Simulation summary

Mo3Tm2Si4 in P2_1/c, monoclinic by r²SCAN -> ΔHf -0.72 eV atom⁻¹
Zn2V3TiC2 in P3m1, trigonal by r²SCAN -> ΔHf -0.47 eV atom⁻¹
K2S in Fm-3m by r²SCAN -> ΔHf -1.27 eV atom⁻¹ [measured: formation enthalpy -380.7 kJ/mol (298 K)]
Sc10Ge3Te3 in P-62m, hexagonal by r²SCAN -> ΔHf -0.92 eV atom⁻¹
Bi4Ba3KO12 in Pmm2, orthorhombic by r2SCAN+rVV10 -> ΔHf -1.90 eV atom⁻¹
Ga3Ge in Fm-3m by r²SCAN -> ΔHf 0.27 eV atom⁻¹
Au6YSi2 in P4/mmm, tetragonal by r²SCAN -> ΔHf -0.36 eV atom⁻¹
Zn3NaRbO4 in Cm, monoclinic by r²SCAN -> ΔHf -1.57 eV atom⁻¹
Al5As3S3 in Pmm2, orthorhombic by r2SCAN+rVV10 -> ΔHf -0.87 eV atom⁻¹
Ta3YO9 in P2_1/m, monoclinic by MS2 -> ΔHf -3.08 eV atom⁻¹
CaCrF6 in R-3 by r2SCANh -> ΔHf -3.35 eV atom⁻¹
Ga2Mg2S5 in P-3m1, trigonal by rev-vdW-DF2 -> ΔHf -1.09 eV atom⁻¹
Co2Lu3Ge7 in Cmmm, orthorhombic by r²SCAN -> ΔHf -0.48 eV atom⁻¹
Ge4Te3Se in R3m, rhombohedral by r2SCAN+rVV10 -> ΔHf -0.07 eV atom⁻¹
Sm2RhCu in P21/m by r²SCAN -> ΔHf -0.55 eV atom⁻¹
AuSr2 in Pnnm, orthorhombic by r²SCAN -> ΔHf -0.59 eV atom⁻¹
calcium metavanadate in C2/m, monoclinic by r²SCAN -> ΔHf -2.81 eV atom⁻¹ [measured: formation enthalpy -2.6895 eV/atom (298 K)]
Sc2SiS in Cmcm, orthorhombic by r2SCAN+rVV10 -> ΔHf -1.53 eV atom⁻¹
Ga2Rb3As2 in R-3m, rhombohedral by vdW-DF-cx -> ΔHf -0.22 eV atom⁻¹
GaCa2Si3 in Imm2, orthorhombic by r²SCAN -> ΔHf -0.46 eV atom⁻¹
Pb3GeO5 in P2_1, monoclinic by r2SCAN+rVV10 -> ΔHf -1.51 eV atom⁻¹
Ga2V3TaC2 in P3m1, trigonal by r²SCAN -> ΔHf -0.57 eV atom⁻¹
V12CuGe3 in Pmmm by r²SCAN -> ΔHf -0.27 eV atom⁻¹
Rb2HfTe3O12 in R-3m by r²SCAN -> ΔHf -1.78 eV atom⁻¹
HfTeSe in P3m1, trigonal by r2SCAN+rVV10 -> ΔHf -1.25 eV atom⁻¹
CdMg2Te3 in Cmc2_1, orthorhombic by r²SCAN -> ΔHf -0.89 eV atom⁻¹
Ga7Au4Y3 in Immm, orthorhombic by r²SCAN -> ΔHf -0.64 eV atom⁻¹
Ni3Sn4 in C2/m by r²SCAN -> ΔHf -0.17 eV atom⁻¹ [measured: formation enthalpy -0.2487 eV/atom (solution calorimetry in liquid tin)]
Ti3AlN2 MAX phase by r²SCAN -> ΔHf -1.51 eV atom⁻¹
Sn2Sc in Cmcm, orthorhombic by r²SCAN -> ΔHf -0.47 eV atom⁻¹
gamma titanium aluminide by r²SCAN -> ΔHf -0.45 eV atom⁻¹ [measured: formation enthalpy -72.7 kJ/mol]
YGe2 in Cmmm, orthorhombic by GGA-PBEsol -> ΔHf -0.66 eV atom⁻¹